When ZnC₈O₄F₄·4H₂O (P1̄) is calculated with r2SCAN and r2SCAN+rVV10, the static dielectric constant ε_0 is 5. When niobium tetrachloride (C2/m) is calculated with r2SCAN and r2SCAN+rVV10, the static dielectric constant ε_0 is 7. We ran r2SCAN+U and HSE06 on cubic perovskite rubidium manganese trichloride and found that its static dielectric constant ε_0 is 11. We ran r2SCAN and r2SCAN+rVV10 on BaTbAgS₃ (C2/m) and found that its static dielectric constant ε_0 is 16. When NbVO₄ (Cmm2) is calculated with r2SCAN+U and HSE06, the static dielectric constant ε_0 is 37. When calcium zirconate (R3c) is calculated with r2SCAN, the static dielectric constant ε_0 is 22. In the lab, CaZrO3 (perovskite, Pnma) shows a static permittivity of 28 (ceramic). When DyAl₃Cl₁₂ (P3₁12) is calculated with r2SCAN and r2SCAN+rVV10, the static dielectric constant ε_0 is 4. When tetragonal spinel lithium zinc niobate is calculated with r2SCAN, the static dielectric constant ε_0 is 16. Experiment gives it a static permittivity of 15.6 (powder, microwave dielectric measurement). We ran r2SCAN and r2SCAN+rVV10 on POF (P2₁) and found that its static dielectric constant ε_0 is 4. When LiB6C (Amm2) is calculated with r2SCAN, the static dielectric constant ε_0 is 8. We ran r2SCAN and r2SCAN+rVV10 on BeSnSb₂ (I4̄2d) and found that its static dielectric constant ε_0 is 15. We ran r2SCAN and r2SCAN+rVV10 on Rb2SnAs2 (Ibam) and found that its static dielectric constant ε_0 is 10.